monoclinic Sr$_{2}$(CO$_{3}$)(SeO$_{3}$) (#11) was studied in r²SCAN, where its volume equals 14.3 Å³/atom.
orthorhombic CsRuHgAs (#59) was studied in r²SCAN, where its volume equals 29.9 Å³/atom.
orthorhombic K$_{2}$Be$_{2}$TeS$_{4}$ (#63) was studied in r2SCAN+rVV10, where its volume equals 23.3 Å³/atom.
Within r2SCAN+rVV10, PaSiTe (I4/mmm) is found to have a volume of 24.1 Å³/atom.
NaWO3 (Pm-3m) was studied in r2SCAN+rVV10, where its volume equals 11.6 Å³/atom. As measured, it has a volume of 11.41 Å³/atom (diffraction).
orthorhombic LiTi$_{2}$N$_{3}$ (#71) was studied in r²SCAN, where its volume equals 9.3 Å³/atom.
trigonal magnesium phosphide (#164) was studied in r2SCAN+rVV10, where its volume equals 19.3 Å³/atom. As measured, Mg3P2 (Pn-3m) has a volume of 20.75 Å³/atom (diffraction).
Within r²SCAN, hexagonal TlTaSe$_{2}$ (#187) is found to have a volume of 23.7 Å³/atom.
tetragonal Zr$_{2}$Cd (#139) was studied in r²SCAN, where its volume equals 22.2 Å³/atom.
tetragonal LaBiO$_{2}$Te (#129) was studied in r2SCAN+rVV10, where its volume equals 21.0 Å³/atom.
Within rev-vdW-DF2, Tl2PtBr4 (I4/mmm) is found to have a volume of 34.0 Å³/atom.
Cs2(N3)Cl (P4/mmm) was studied in r²SCAN, where its volume equals 27.1 Å³/atom.
Fe3AgN (Pm-3m) was studied in r²SCAN, where its volume equals 11.7 Å³/atom.
tetragonal CsCa$_{2}$V$_{3}$O$_{10}$ (#123) was studied in r²SCAN, where its volume equals 12.6 Å³/atom.
trigonal Rb$_{2}$Sr(TeO$_{3}$)$_{2}$ (#147) was studied in r²SCAN, where its volume equals 24.5 Å³/atom.
Within r²SCAN, Sr3GeS4 (R3m) is found to have a volume of 26.9 Å³/atom.
Within HSE06, calcia is found to have a volume of 13.8 Å³/atom. Experiment gives CaO (Fm-3m) a volume of 13.95 Å³/atom (298 K, diffraction).
Within r2SCAN+U, cubic K$_{2}$LiVF$_{6}$ (#225) is found to have a volume of 12.8 Å³/atom.
tetragonal K$_{2}$AgPdCl$_{5}$ (#123) was studied in HSE06, where its volume equals 29.0 Å³/atom.
Within r²SCAN, cubic LaPtB (#198) is found to have a volume of 18.4 Å³/atom.
orthorhombic RbCuO (#62) was studied in HSE06, where its volume equals 23.6 Å³/atom. In the lab, RbCuO (I4/m) shows a volume of 22.12 Å³/atom (diffraction).
hexagonal KSr$_{5}$Pt$_{6}$ (#187) was studied in r2SCAN+rVV10, where its volume equals 27.3 Å³/atom.
BaZnO2 (Cmcm) was studied in r²SCAN, where its volume equals 15.5 Å³/atom. As measured, BaZnO2 (P3121) has a volume of 17.00 Å³/atom (diffraction).
Within r²SCAN, tetragonal CuGaGe$_{2}$P$_{4}$ (#111) is found to have a volume of 19.4 Å³/atom.
cubic NaCuH$_{3}$ (#221) was studied in PBEsol, where its volume equals 8.3 Å³/atom.
Within PBEsol, Tl4CuSe3 (R3m) is found to have a volume of 27.1 Å³/atom.
K2TeS2 (Imm2) was studied in r2SCAN+rVV10, where its volume equals 28.4 Å³/atom.
Within r²SCAN, trigonal NaBa$_{2}$Au$_{3}$ (#164) is found to have a volume of 29.5 Å³/atom.
Within r²SCAN, BaMg4SiSb2 (R-3m) is found to have a volume of 28.2 Å³/atom.
Within PBEsol, hexagonal CaNiCu$_{4}$ (#187) is found to have a volume of 14.1 Å³/atom.
trigonal BiPt$_{2}$Te$_{3}$ (#156) was studied in r²SCAN, where its volume equals 26.0 Å³/atom.
Bi(TeO3)F (P21) was studied in r2SCAN+D4, where its volume equals 15.3 Å³/atom.